We ran rev-vdW-DF2 on S substituting for Se (site 1 of 4) in WMoSe2Te2 [P3m1] (1 in 12) and found that its theoretical widest gap near the Fermi level is 0.377 eV and its theoretical gap between filled and empty levels is 0.377 eV.
When a neutral Zr vacancy (VZr) in Ba2O6TiZr [Fm-3m] (cell size N_atoms = 40) is calculated with PBE+U (remark: doubtful: the moment doesn't fit the electron count, so bands are partly filled on this k-mesh), the theoretical widest gap near the Fermi level is 2.584 eV and the theoretical gap between filled and empty levels is 0.000 eV. In the lab, undoped Ba2O6TiZr (alloy, Pm-3m) shows a band gap of 3.3 eV (diffuse reflectance).
When In substituting for Ga (site 1 of 4) in Ga4TeSe2S [P3m1] (1 in 16) is calculated with HSE06@PBE, the theoretical widest gap near the Fermi level is 0.764 eV and the theoretical gap between filled and empty levels is 0.764 eV.
We ran HSE06 hybrid DFT on Cd substituting for In in InAl2P2As [P3m1] (25% Cd) (remark: doubtful: the k-mesh, or the interpolation on it, may be too coarse) and found that its theoretical widest gap near the Fermi level is 1.057 eV, its net spin moment of the cell is 0.000 μB and its largest spin moment on one atom is 0.000 μB.
We ran HSEsol on a Bi dopant on a Cd site (BiCd) in AsCdCs4P [R3m] (site fraction 1/4) and found that its theoretical widest gap near the Fermi level is 0.870 eV, its theoretical gap between filled and empty levels is 0.870 eV, its net spin moment of the cell is 1 μB and its largest spin moment on one atom is 0.119 μB.
When a neutral O vacancy (site 2 of 3) in MgSe2O5 [Pbcn] (32-atom cell) is calculated with DFT (PBE), the theoretical widest gap near the Fermi level is 1.637 eV and the theoretical gap between filled and empty levels is 1.637 eV.
We ran r2SCANh on a N dopant on an O site (NO) (2-fold site) in BaGe2MgO8Sr2 [P-3m1] (site fraction 1/16) and found that its theoretical widest gap near the Fermi level is 3.272 eV, its theoretical gap between filled and empty levels is 0.000 eV, its net spin moment of the cell is 1 μB and its largest spin moment on one atom is 0.636 μB.
When MgCd2SeTe2 [P3m1] is calculated with HSE06 hybrid DFT, the theoretical widest gap near the Fermi level is 1.659 eV and the theoretical gap between filled and empty levels is 1.659 eV.
We ran HSE06@PBE on a neutral In-on-Al antisite in In2AlP2Sb [Imm2] (30-atom cell) and found that its theoretical widest gap near the Fermi level is 1.003 eV and its theoretical gap between filled and empty levels is 1.003 eV.
We ran r2SCAN0 on HfZrSe4 [I-4m2] and found that its theoretical widest gap near the Fermi level is 1.336 eV and its theoretical gap between filled and empty levels is 1.336 eV.
We ran HSE06@PBE on MgTe3Zn2 [Pmm2] and found that its theoretical widest gap near the Fermi level is 2.138 eV and its theoretical gap between filled and empty levels is 2.138 eV.
We ran revPBE on an I dopant on a Se site (ISe) in zinc blende magnesium selenide [F-43m] (site fraction 1/16) and found that its theoretical widest gap near the Fermi level is 2.751 eV and its theoretical gap between filled and empty levels is 0.000 eV. In experiments on undoped MgSe (zinc blende, F-43m), the band gap is 4.05 eV (300 K).
When a Sb dopant on a Si site (SbSi) in zinc silicate phase II (site fraction 1/4) is calculated with HSE06 hybrid DFT (remark: doubtful: the moment doesn't fit the electron count, so bands are partly filled on this k-mesh), the theoretical widest gap near the Fermi level is 2.587 eV, the theoretical gap between filled and empty levels is 0.000 eV, the net spin moment of the cell is 0.750 μB and the largest spin moment on one atom is 0.128 μB. Measurements on undoped Zn2SiO4 (willemite, R-3) find a band gap of 5.4 eV.
We ran HSE06@PBE on Al5In3Sb8 [Pm] and found that its theoretical widest gap near the Fermi level is 1.279 eV and its theoretical gap between filled and empty levels is 1.279 eV.
When a neutral Si vacancy (VSi) in GeN2OSi [Cm] (cell size N_atoms = 30) is calculated with DFT (PBE), the theoretical widest gap near the Fermi level is 2.165 eV and the theoretical gap between filled and empty levels is 0.471 eV.
When an Ag dopant on a Li site (AgLi) in wurtzite lithium bromide [P63mc] (site fraction 1/18) is calculated with HSEsol, the theoretical widest gap near the Fermi level is 5.283 eV and the theoretical gap between filled and empty levels is 5.283 eV. As measured, undoped LiBr (NaCl structure, Fm-3m) has a band gap of 7.6 eV.
When a S dopant on a N site (SN) (site 4 of 4) in Al5N6Sc [R3] (site fraction 1/12) is calculated with HSE03, the theoretical widest gap near the Fermi level is 4.360 eV, the theoretical gap between filled and empty levels is 0.000 eV, the net spin moment of the cell is 1 μB and the largest spin moment on one atom is 0.210 μB.
When Zn3P2 (zinc phosphide) [Ia-3] is calculated with DFT (PBEsol), the theoretical widest gap near the Fermi level is 0.220 eV and the theoretical gap between filled and empty levels is 0.220 eV. Experimentally, Zn3P2 (P42/nmc) has a band gap of 1.5 eV (300 K, direct).
We ran PBEsol+D3 on a Sn dopant on a Ga site (SnGa) (site 5 of 6) in AsGa2P [Cm] (5.56% Sn doping) and found that its theoretical widest gap near the Fermi level is 0.916 eV and its theoretical gap between filled and empty levels is 0.000 eV. Experimentally, undoped GaP0.5As0.5 (alloy, F-43m) has a band gap of 2.05 eV.
When AlInS3 [R-3] is calculated with PBE0, the theoretical widest gap near the Fermi level is 2.999 eV and the theoretical gap between filled and empty levels is 2.999 eV.
We ran HSE06@PBE on LiNaO6Ta2 [R3] and found that its theoretical widest gap near the Fermi level is 6.446 eV and its theoretical gap between filled and empty levels is 6.446 eV.
When a Cd dopant on a Sc site (CdSc) (site 1 of 3) in N3Sc2Y [C2/m] (site fraction 1/8) is calculated with DFT (PBE), the theoretical widest gap near the Fermi level is 0.581 eV and the theoretical gap between filled and empty levels is 0.000 eV.
When berndtite (tin(IV) sulfide) [P-3m1] (ε_biaxial = -1.6%, strain plane (0001)) is calculated with PBE+rVV10L, the theoretical widest gap near the Fermi level is 1.367 eV and the theoretical gap between filled and empty levels is 1.367 eV. In experiments on unstrained SnS2 (CdI2 type, berndtite, P-3m1), the band gap is 2.2 eV.
We ran DFT-LDA on a Si dopant on a Ca site (SiCa) in cubic calcium fluoride (site fraction 1/8) and found that its theoretical widest gap near the Fermi level is 4.560 eV and its theoretical gap between filled and empty levels is 4.560 eV. Measurements on undoped CaF2 (Fm-3m) find a band gap of 12.0 eV.